When tetragonal Al₅Ca₃Ga₄ (P4/mmm) is calculated with r2SCAN, the cell volume per atom is 19.6 A^3/atom.
When hexagonal CsF₆Ta (P6₃/mmc) is calculated with HSE06, the cell volume per atom is 30.1 A^3/atom.
We ran r2SCAN on tetragonal Al₄Mo₃Zn₅ (I4/mmm) and found that its cell volume per atom is 14.3 A^3/atom.
When tetragonal Eu₂O₄V (I4/mmm) is calculated with r2SCAN+rVV10, the cell volume per atom is 12.7 A^3/atom. Measurements on it find a volume of 13.22 Å³/atom (diffraction).